We ran r2SCAN on FeLa2O2S2 in Pccm and found that its computed band gap is 1.22 eV.
When CuLu2NbO6 in Pnnm is calculated with r2SCAN, the computed band gap is 1.88 eV.
In experiments on BaN2O2Si2 (phase not stated), the band gap is 6.6 eV. When BaN2O2Si2 in Pbcn is calculated with HSE06, the computed band gap is 4.47 eV.
We ran HSE06 on calcium ferrite-type Al2CaO4 in Pnma and found that its computed band gap is 6.75 eV.
Experimentally, BrISr (Pnma) has an optical gap of 5.7 eV (78 K). We ran HSE06 on BrISr in Pbcm and found that its computed band gap is 4.82 eV.
We ran HSE06 on BiCa3I3S3 in R-3m and found that its computed band gap is 1.35 eV.
When Ba3Bi2Li in I4/mmm is calculated with r2SCAN, the computed band gap is 0.00 eV.
Measurements on O2Si (hexagonal, P3121) find a band gap of 8.9 eV (direct). We ran PBE on O2Si in I-43m and found that its computed band gap is 5.67 eV.
In experiments on InSe2Tl (I4/mcm), the band gap is 1.2 eV (indirect). When tetragonal InSe2Tl is calculated with HSE06, the computed band gap is 1.21 eV.
In experiments on Br3GeRb (perovskite), the band gap is 2.74 eV. We ran HSE06 on rhombohedral perovskite Br3GeRb and found that its computed band gap is 1.83 eV.
We ran r2SCAN+rVV10 on Cl3Cs2Tl in P-3m1 and found that its computed band gap is 4.49 eV.
When Li2CrVO4 in P4122 is calculated with r2SCAN, the computed band gap is 0.36 eV.
We ran r2SCAN on H7Li2Nb in P21/m and found that its computed band gap is 2.46 eV.
We ran HSE06 on AlCNSi in P3m1 and found that its computed band gap is 4.41 eV.
When Th2SbON in Cmme is calculated with HSE06, the computed band gap is 0.99 eV.
We ran HSE06 on As2CdRa2 in Pnma and found that its computed band gap is 0.66 eV.
We ran HSE06 on F6HfLiRb in F-43m and found that its computed band gap is 9.93 eV.
When As4Ge2Li6Mg7 in P3m1 is calculated with HSE06, the computed band gap is 0.71 eV.
When Sr2CaF6 in P3112 is calculated with DD-r2SCANH with spin-orbit coupling, the computed band gap is 12.41 eV.
Experiment gives Br5CsPb2 (tetragonal, I4/mcm) an optical gap of 3.26 eV (powder, UV-visible absorption spectroscopy). We ran r2SCAN+rVV10 on Br5CsPb2 in P4/mbm and found that its computed band gap is 3.37 eV.
We ran r2SCAN+rVV10 on La2O(CN2)2 in Pm and found that its computed band gap is 3.20 eV.
When Fe2Mn4O7Zn in P-1 is calculated with r2SCAN+U, the computed band gap is 1.63 eV.
We ran r2SCAN+rVV10 on cristobalite-type AsBO4 and found that its computed band gap is 5.49 eV.
When LiSbF6 in R-3 is calculated with HSE06, the computed band gap is 7.79 eV.